formula, symmetry, system, measured, functional, result
trigonal AuSnSb, P3m1, pressure: 6 GPa, -, vdW-DF-cx, lowest optical phonon frequency at Γ (imaginary shown as negative) 117.7 cm-1
Nb6Cr, C2/m, -, -, GFN1-xTB (tight binding), volume per atom 17.5 Å³/atom
monoclinic SrV2O6, C2/m, -, -, GGA-PBEsol, bulk modulus K 27 GPa
monoclinic TiAl2, P2/m, -, TiAl2 (Cmmm): volume = 16.09 Å³/atom (diffraction), PET-MAD-S 1.6 (machine-learned potential), volume per atom 16.1 Å³/atom